| Formula | Space group | measured | Functional | Atomic volume [Å^3/atom] |
|---|---|---|---|---|
| Mn3Co4Si | Im-3m | - | r²SCAN | 11.2 |
| Mn5Na5P4N | Pmmn | - | r²SCAN | 17.8 |
| silver telluride | Cmcm | Ag2Te (P21/c): volume = 22.56 Å³/atom (297 K, diffraction) | GGA-PBE | 28.2 |
| Fe2MnTa3 | P-3m1 | - | GGA-PBE | 14.4 |
| Fe2LaGe2 | I4/mmm | - | GGA-PBE | 17.7 |
| fluorite-type SiO2 | Fm-3m | SiO2 (P3221): volume = 13.03 Å³/atom (diffraction) | GGA-PBE | 8.0 |
| Ru2MgO6 | P4_2/mnm | - | r²SCAN | 10.6 |
| Cr2S2Cl | Pnma | - | r²SCAN | 18.8 |
| zinc metaphosphate | C2 | ZnP2O6 (C2/c): volume = 11.31 Å³/atom (diffraction) | r²SCAN | 16.8 |
| LuCuTe2 | P3m1 | - | r2SCAN+D3 | 26.8 |
| cesium tantalate | C2/m | - | r²SCAN | 17.8 |
| ThMnSe3 | Cmcm | volume = 23.95 Å³/atom (diffraction) | r²SCAN | 24.2 |
| AlCo4MnZr2 | I4_1/amd | - | GGA-PBE | 14.0 |
| sodium hexafluorotantalate | Fm-3m | - | PBE0 | 18.7 |
| VFeCoO5 | C2/c | - | r²SCAN | 11.9 |
| TcKO2F | I4_1/amd | - | r2SCAN+rVV10 | 14.5 |
| cubic mercury telluride | F-43m | volume = 33.50 Å³/atom (diffraction) | r2SCAN+rVV10 | 34.7 |
| Co2Gd2Ba4O11 | C2 | - | r²SCAN | 16.8 |
| Ca2ReTcO6 | P21 | - | r²SCAN | 11.2 |
| ScAgS2 | P3m1 | - | r²SCAN | 21.4 |
| sodium tetrafluoroborate | I-42m | NaBF4 (Cmcm): volume = 12.11 Å³/atom (diffraction) | r²SCAN | 11.5 |
| Al(OH)2F·2H2O | Pnnm | - | r2SCAN+rVV10 | 7.5 |
| Li3MnO4 | Pmn21 | - | r²SCAN | 10.3 |
| Pb2EuCaLi4 | P4/mmm | - | r2SCAN+rVV10 | 21.7 |
| InKCs4Te4 | I-4 | - | r2SCAN+rVV10 | 49.4 |
| sodium orthotitanate | P-1 | - | r²SCAN | 13.9 |
| TcTi3N | Pm-3m | - | r²SCAN | 13.7 |
| NiFeO3H | R3m | - | r2SCAN+rVV10 | 9.2 |
| AgAsS2 | Cc | AgAsS2 (R-3): volume = 21.44 Å³/atom (diffraction) | r²SCAN | 21.4 |
| In2CdYb3 | P-3m1 | - | r²SCAN | 26.7 |
| Ti2Eu2SrO7 | I4/mmm | - | GGA-PBE | 13.0 |
| Pt3Yb2 | Cmce | - | r²SCAN | 20.5 |